DFT results

With DFT-PBEsol, we obtain for YPtAlGe [Cmcm] (biaxial ε∥ = -1.5%, (001) plane) a mean atomic volume of 19 Å^3/atom. With DFT-r2SCAN, we obtain for Ru2IrO6 [P-3m1] a mean atomic volume of 9 Å^3/atom. Calculations on VCr7 [I4/mmm] (under an applied pressure of 6 GPa) with r²SCAN+rVV10 yield a mean atomic volume of 11 Å^3/atom. Calculations on SnSiAs2 [I-42d] with DFT-r2SCAN yield a mean atomic volume of 24 Å^3/atom. With rev-vdW-DF2, we obtain for VSn2PtTe8 [P-3m1] a mean atomic volume of 29 Å^3/atom. With DFT-r2SCAN, we obtain for TiInCl6 [R-3] a mean atomic volume of 24 Å^3/atom. With HSE06+D3, we obtain for C8H8O2Se2 [P-1] a mean atomic volume of 11 Å^3/atom. With PET-OMAD-S (machine-learned potential), we obtain for Cs6OSe2 [P-3m1] (under an applied pressure of 1.5 GPa) a mean atomic volume of 34 Å^3/atom. Calculations on Sr2AgAuBi2 [P-4m2] (-2% uniaxial deformation along [100]) with DFT-HSE06 yield a mean atomic volume of 30 Å^3/atom. Calculations on Mg2Ga2S5 [P-3m1] with PET-OMat-S+D3(BJ) (machine-learned potential) yield a mean atomic volume of 20 Å^3/atom. With DFT-PBEsol, we obtain for rutile TaO2 [P4_2/mnm] (biaxial ε∥ = -1.2%, (110) plane) a mean atomic volume of 11 Å^3/atom. Measurements on unstrained TaO2 (I41/a) find a volume of 11.31 Å³/atom (diffraction). With DFT-r2SCAN, we obtain for Sr2TeSeV4O16 [C2/m] (+1% uniaxial deformation along [100]) a mean atomic volume of 15 Å^3/atom. Calculations on CH4N2O [Pnma] (under an applied pressure of 4 GPa) with r²SCAN+D3(BJ) yield a mean atomic volume of 7 Å^3/atom. With DFT (LDA), we obtain for Sn3GeSe4 [R3m] a mean atomic volume of 25 Å^3/atom. Calculations on Ca2Ti2O5 [Pmmm] with DFT-r2SCAN yield a mean atomic volume of 13 Å^3/atom. Calculations on AgBC4N4 [P-43m] (at 6 GPa) with DFT-r2SCAN yield a mean atomic volume of 17 Å^3/atom.